Experiment gives undoped Al2O3 (phase not stated) a band gap of 8.7 eV. According to DFT-PBEsol, an indium substitutional on aluminum in Rh2O3(II)-type Al₂O₃ (1-in-16 replacement) (remark: doubtful: the cell isn't fully relaxed) has a calculated largest gap near E_F of 4.691 eV and a calculated ε(lowest unoccupied) − ε(highest occupied) of 4.691 eV.

At the DSH level, AlScO₃ perovskite in Pnma, #62 shows a calculated largest gap near E_F of 8.230 eV and a calculated ε(lowest unoccupied) − ε(highest occupied) of 8.230 eV.

Measurements on undoped VBiZn2O6 (P-1) find a band gap of 2.4 eV (powder, diffuse reflectance). According to DFT-PBEsol, a germanium substitutional on bismuth in VBiZn₂O₆ in P-1, #2 (1-in-4 replacement) (remark: doubtful) has a calculated largest gap near E_F of 1.161 eV.

As measured, undoped SiO2 (amorphous, fused silica) has a band gap of 9.0 eV (298 K). According to hybrid DFT (HSE06), a niobium substitutional on silicon (site 2 of 4) in SiO₂ in P1, #1 (doped with 12.5% niobium) has a calculated largest gap near E_F of 4.037 eV, a calculated ε(lowest unoccupied) − ε(highest occupied) of 2.693 eV and a net μ_spin per cell of 1 Bohr magnetons.

At the B3PW91 level, Sr₂TeBr₂ in P-3m1, #164 shows a calculated largest gap near E_F of 4.158 eV and a calculated ε(lowest unoccupied) − ε(highest occupied) of 4.158 eV.

According to hybrid DFT (HSE06), a zinc substitutional on chromium in Cr₂Si₂O₇ in C2/m, #12 (1-in-6 replacement) (remark: not the ground state) has a calculated largest gap near E_F of 3.321 eV, a calculated ε(lowest unoccupied) − ε(highest occupied) of 0.049 eV, a net μ_spin per cell of 14 Bohr magnetons and a maximum site-projected spin moment of 2.600 Bohr magnetons.

At the DFT (r2SCAN) level, Ca substituting for Lu in LuO2 in C2/m (1 in 8) shows a calculated largest gap near E_F of 4.453 eV and a calculated ε(lowest unoccupied) − ε(highest occupied) of 0.000 eV.

According to DFT-PBEsol, a cerium substitutional on lanthanum (site 2 of 2) in ZrLa₂CaO₆ in R3, #146 (1-in-6 replacement) (remark: doubtful) has a calculated largest gap near E_F of 3.635 eV and a calculated ε(lowest unoccupied) − ε(highest occupied) of 0.232 eV.

At the DFT (r2SCAN) level, a palladium substitutional on silicon in Ti₃SiO₈ in P2/m, #10 (1-in-4 replacement) shows a calculated largest gap near E_F of 1.621 eV and a calculated ε(lowest unoccupied) − ε(highest occupied) of 1.621 eV.

Experimentally, PbCs4Br6 (R-3c) has an optical gap of 3.94 eV (single crystal, 295 K, optical absorption). According to hybrid DFT (HSE06), rhombohedral PbCs₄Br₆ has a calculated largest gap near E_F of 4.771 eV and a calculated ε(lowest unoccupied) − ε(highest occupied) of 4.771 eV.

According to DFT (LDA), HgCd₂MgTe₄ in I-42m, #121 has a calculated largest gap near E_F of 0.515 eV and a calculated ε(lowest unoccupied) − ε(highest occupied) of 0.515 eV.

According to TPSSh, Pb substituting for Ge in Cs2GeSb2 in C2/c (1 in 6) has a calculated largest gap near E_F of 0.879 eV and a calculated ε(lowest unoccupied) − ε(highest occupied) of 0.879 eV.

At the hybrid DFT (HSE06) level, a neutral vacant hydrogen site (1-fold site) in PdCs₃H₅ in P4/mbm, #127 (supercell size: 36 atoms) shows a calculated largest gap near E_F of 1.591 eV, a calculated ε(lowest unoccupied) − ε(highest occupied) of 1.591 eV, a net μ_spin per cell of 1 Bohr magnetons and a maximum site-projected spin moment of 0.199 Bohr magnetons.

According to PBEsol+U, a neutral hydrogen interstitial in TiBaF₅ in C2/c, #15 (supercell size: 42 atoms) has a calculated largest gap near E_F of 1.681 eV and a calculated ε(lowest unoccupied) − ε(highest occupied) of 0.705 eV.

At the r2SCAN+D3(BJ) level, Bi₃SbTe₆ in P2₁/m, #11 shows a calculated largest gap near E_F of 0.730 eV and a calculated ε(lowest unoccupied) − ε(highest occupied) of 0.730 eV.

According to DFT (r2SCAN), a neutral vacant selenium site (site 1 of 4) in Cd₇MgSe₄Te₄ in P3m1, #156 (supercell size: 48 atoms) has a calculated largest gap near E_F of 0.753 eV and a calculated ε(lowest unoccupied) − ε(highest occupied) of 0.753 eV.